Calculated properties

- tetragonal intermetallic Hf₄Cr (I4/m, #87): PET-OMat-S (machine-learned potential) G_Hill 25.03 GPa, Hill-averaged Young's modulus 69.28 GPa, C11 137.0 GPa, C12 76.83 GPa, C13 78.54 GPa, C33 152.2 GPa
- rhombohedral MnSnF₆ (manganese tin fluoride) (R3̄, #148): HSE06 (remark: not the ground state) maximum local spin moment 4.657 Bohr magnetons
- tetragonal intermetallic TaNbRu₄Pt₂ (I4/mmm, #139): HSE06 lowest zone-center optical phonon frequency (negative if imaginary) 78.83 1/cm
- hexagonal Br2 I1 In1 (P6₃/mmc, #194): r2SCAN (remark: doubtful) a-axis length 5.088 angstrom, lattice parameter c 17.06 angstrom
- LiO (P42/mnm), -0.8% uniaxial strain along [100]: HSE06 (remark: without LO-TO splitting) highest phonon wavenumber at q = 0 (without LO–TO splitting) 941 1/cm [experiment: unstrained LiO (P63/mmc): highest zone-centre phonon = 790 cm⁻¹ (powder, Raman)]
- rhombohedral intermetallic LaNiCuGa (R3m, #160): r²SCAN+rVV10 ΔEf -0.42 eV per atom
- hexagonal FrLuO₂ (francium lutetium oxide) (P6₃/mmc, #194): r2SCAN cell volume per atom 18.5 Å³/atom
- tetragonal YGaAl₂N₄ (yttrium gallium aluminum nitride) (P4̄2m, #111), at the lattice parameters of InGaAl₂N₄: r2SCAN conduction-band effective mass 0.26 m_e